DFT results

Compound  Space group  Theory  Result  measured
CaIr$_{3}$Si$_{2}$(011) slab  Imma  DFT (r2SCAN)  surface energy σ 2.04 J m⁻²  -
ZnAlSbTe  R3m  AMSET (on r²SCAN's bands)  μ$_{n}$ in the cell 873.2 cm² V⁻¹ s⁻¹; hole drift mobility in the PV cell 196.0 cm² V⁻¹ s⁻¹  -
V$_{4}$Mo$_{2}$O$_{13}$  P1  r²SCAN+U  shear modulus G 49.2 GPa; Young's modulus 119 GPa  -
inverse trirutile Cr$_{2}$WO$_{6}$  P4$_{2}$/mnm  DFT (r2SCAN)  largest atom-resolved magnetic moment 2.36 Bohr magnetons; μ$_{0M}$ 0.00 T; energy of the lowest non-ferromagnetic order relative to the ferromagnetic state -23 meV per magnetic atom  ordered moment = 2.14 μB (for Cr, 4.2 K)
Cs$_{2}$ZnTe$_{2}$  Ibam  r²SCAN+rVV10  shear modulus G 5 GPa; Young's modulus 13 GPa  -
trirutile zinc antimonate  -  DFT (r2SCAN)  average volume per atom 11.3 Å³ per atom  volume = 11.19 Å³/atom (diffraction)
NbAs$_{2}$ (niobium diarsenide)  C2/m  DFT (r2SCAN)  shear modulus G 97 GPa; Young's modulus 235 GPa  -
S (sulphur)  R$\bar{3}$  AFQMC on cohesion (with the RPA's size correction)  auxiliary-field QMC cohesive energy E$_{coh}$ 2.996 eV atom⁻¹; fraction of the cohesive energy due to electron correlation 67 %  S (Fddd): cohesive energy = 2.85 eV per atom (experimental)